compound  space group  system  theory  remark  result  observed
MoNb₂Ti  #225  -  r²SCAN  -  average volume per atom 17.0 Å³/atom  -
CsH₂N  #11  -  AM05  -  calculated lowest direct bandgap 1.952 eV  -
HfTiMoPd  F-43m  -  r2SCAN+rVV10  -  average volume per atom 16.5 Å³/atom  -
Y2Se3  C2/m  -  LDA  -  hole effective mass (harmonic mean over directions) 0.429 m₀; G_VRH 30.87 GPa; aggregate Young's modulus Y (VRH) 76.27 GPa; VRH Poisson's ratio 0.235; vL (polycrystal) 4.165 km/s  -
HgMg₃SeTe₃  #160  -  r²SCAN  -  hole effective mass (harmonic mean over directions) 0.346 m₀; Γ-point frequency of the computational cell's topmost phonon branch 287.5 cm⁻¹; energy relative to the composition-weighted average of HgMg₃Se₄ and HgMg₃Te₄ in their P-43m forms 9.691 meV per atom  -
La2InGaO6  R-3  -  r²SCAN  -  average electron effective mass 0.53 m₀  -
MoNW  #74  -  GAM  -  average volume per atom 12.2 Å³/atom  -
Pt2CuAl  Fm-3m  -  PET-OMAD-S (machine-learned potential)  -  formation energy -0.67 eV/atom  -
B₇NP₆  #119  -  PBEsol  -  calculated lowest direct bandgap 0.407 eV  -
Br₆F₃Lu₂Y  #12  -  rVV10  -  G_VRH 16.63 GPa; aggregate Young's modulus Y (VRH) 41.44 GPa; Γ-point frequency of the computational cell's topmost phonon branch 508.6 cm⁻¹; energy relative to the composition-weighted average of YFBr₂ and LuFBr₂ in their Immm forms 0.101 meV per atom; VRH Poisson's ratio 0.246  -
CoFeSb  #129  -  r²SCAN  doubtful: two programs disagree under PBEsol  average volume per atom 15.8 Å³/atom  -
SrGeTeO6  P312  -  B3LYP  -  calculated lowest direct bandgap 5.538 eV  -
InPt₂Sc  #119  -  PBEsol  -  formation energy -0.88 eV/atom  -
Au4In2SnBi3Sb2  I-42m  -  r²SCAN  -  average volume per atom 26.6 Å³/atom  -
CdZn3S4  Amm2  on the lattice of MgZn3S4  PBEsol  -  calculated VBM–CBM gap 1.69 eV  Cd0.25Zn0.75S (alloy, P63mc): band gap = 3.2 eV (film, optical absorption)
InS₃Sb  #12  +1% biaxial strain parallel to (100), zero out-of-plane strain  DD-RSH-CAM  -  calculated lowest direct bandgap 1.954 eV  -
Ta4WCr  P4/mmm  -  HSE06  -  average volume per atom 16.6 Å³/atom  -
LiGePSe  R3m  -  HSE12s  -  average electron effective mass 0.13 m₀  -
Hf2Si  I4/mcm  +1.2% biaxial strain in the (001) plane  PET-OMAD-S (machine-learned potential)  -  lowest optical-branch frequency at the BZ center (negative for an imaginary mode) 98.61 cm⁻¹  -
CoInSi  #11  +3% biaxial strain parallel to (010), zero out-of-plane strain  HSE06  -  lowest optical-branch frequency at the BZ center (negative for an imaginary mode) 95.65 cm⁻¹  -
Ca₃GeO₅  #215  -  r2SCAN+rVV10  -  average volume per atom 14.3 Å³/atom  -
Rb5NaS2Te  P4/mmm  -  LDA  -  calculated VBM–CBM gap 1.60 eV  -
Cd₄STe₅Zn₂  #156  -  AM05  -  calculated VBM–CBM gap 0.25 eV  -
S₄SeSn₅  #139  -  PET-OMAD-S (machine-learned potential)  without LO-TO splitting  highest phonon wavenumber at q = 0 (without LO–TO splitting) 195 cm⁻¹  -